Task: estimate the GGA-PBEsol result for rhombohedral ordered NaTa0.5Nb0.5O3 (R3, No. 146).
Answer: cell volume per atom 12 A^3/atom

Q: What does rigid-ion Morse (force field) give for orthorhombic SrCaTiSnO6 (Pmmm, No. 47)?
A: The cell volume per atom is 12 A^3/atom.

Task: estimate the GGA-PBEsol result for orthorhombic BaPbHfZrO6 (Pmmm, No. 47).
Answer: cell volume per atom 14 A^3/atom

Q: What does r²SCAN+D3(BJ) give for monoclinic ordered MoSe1.25S0.75 (Cm, No. 8)?
A: The cell volume per atom is 20 A^3/atom.

Q: What does PBE+D3(BJ) give for monoclinic Bi4Sb2Te9 (Cm, No. 8)?
A: The cell volume per atom is 33 A^3/atom.

Task: estimate the SevenNet-l3i5 (machine-learned potential) result for trigonal MgBe3O4 (P3m1, No. 156).
Answer: cell volume per atom 8 A^3/atom

Task: estimate the PBE+D3(BJ) result for Mo3ReS4Te4 (Pm).
Answer: cell volume per atom 20 A^3/atom

Q: What does SevenNet-l3i5 (machine-learned potential) give for rhombohedral NaBiTe2 (R-3m, No. 166)?
A: The cell volume per atom is 34 A^3/atom.

Task: estimate the GGA-PBEsol result for orthorhombic Y2Ni2Ge (Immm, No. 71).
Answer: cell volume per atom 18 A^3/atom

Task: estimate the PET-OMAD-S (machine-learned potential) result for rhombohedral Si5CGe4 (R3m, No. 160).
Answer: cell volume per atom 19 A^3/atom

Task: estimate the SevenNet-0+D3(BJ) (machine-learned potential) result for monoclinic CaPbHfTiO6 (Pm, No. 6).
Answer: cell volume per atom 13 A^3/atom

Q: What does PET-MAD-S 1.6 (machine-learned potential) give for orthorhombic Sr2PdO3 (Immm, No. 71)?
A: The cell volume per atom is 15 A^3/atom.
As measured, Sr2PdO3 (Immm) has a volume of 15.05 Å³/atom (diffraction).

Q: What does PET-MAD-S 1.6 (machine-learned potential) give for C54 titanium disilicide (Fddd, No. 70)?
A: The cell volume per atom is 14 A^3/atom.
Measurements on it find a volume of 14.14 Å³/atom (diffraction).

Task: estimate the MACE-MPA-0 (machine-learned potential) result for monoclinic YInGe2O7 (C2, No. 5).
Answer: cell volume per atom 14 A^3/atom

Task: estimate the GGA-PBE result for Cu4InGaAl2O8 (P2/m).
Answer: cell volume per atom 12 A^3/atom

Task: estimate the PET-OMat-S (machine-learned potential) result for rhombohedral ordered Sn0.25Ge0.75 (R3m, No. 160).
Answer: cell volume per atom 27 A^3/atom